TlGaTi2S6 in Pmm2, No. 25, uniaxially strained by -1% along [100]
functional: PBEsol
calculated smallest direct gap: 0.502 eV

wurtzite MgO in P63mc
functional: PBE0@PBE
calculated smallest direct gap: 5.793 eV
measured: MgO (Fm-3m): band gap = 7.77 eV (reflectance)

W2Se3O, nanosheet
functional: PBE
calculated smallest direct gap: 1.851 eV

aluminium oxide in R3m, No. 160
functional: HSE06@PBE
calculated smallest direct gap: 5.924 eV
measured: Al2O3 (hR10, R-3c): band gap = 8.7 eV (ceramic, >99% purity)